First-principles data

compound & symmetry & case & functional & result & expt. \\
\hline
MnNi$_{2}$ & P$\bar{3}$m1 & - & PBE & lowest Γ-point phonon frequency excluding acoustic modes (imaginary reported as negative) 127.6 cm-1 & - \\
layered perovskite strontium orthotitanate & - & +0.75% (100) biaxial strain & LDA & computed smallest valence-to-conduction band gap at the same k-point 2.119 eV & - \\
HfZr3O8 & Cmmm & - & PBEsol & ΔH$_{f}$ -3.55 eV/atom & - \\
wurtzite magnesium sulfide & - & (0001) biaxial strain, ε$_{∥}$ = +1.6%, ε$_{⊥}$ = 0 & PBE & computed smallest valence-to-conduction band gap at the same k-point 3.184 eV & - \\
κ-Fe$_{3}$AlC & - & - & rev-vdW-DF2 & computed E$_{gap}$ 0.00 eV & - \\
MgNiO2 & R-3m & - & rigid-ion Morse (force field) & energy difference ΔE with respect to the P3m1 ordered configuration -0.055 meV atom⁻¹ & - \\
double perovskite Ba$_{2}$NiMoO$_{6}$ & Fm$\bar{3}$m & - & PBE & cell volume per atom 13.4 Å^3/atom & volume 13.03 Å³/atom (diffraction) \\
orthorhombic bismuth chromite & - & - & r2SCAN & net spin moment 0.00 Bohr magnetons per atom & BiCrO3 (C2/c): saturation moment per atom 0.01 μB (in a saturating field, approximate weak net moment of antiferromagnet, below 120 K) \\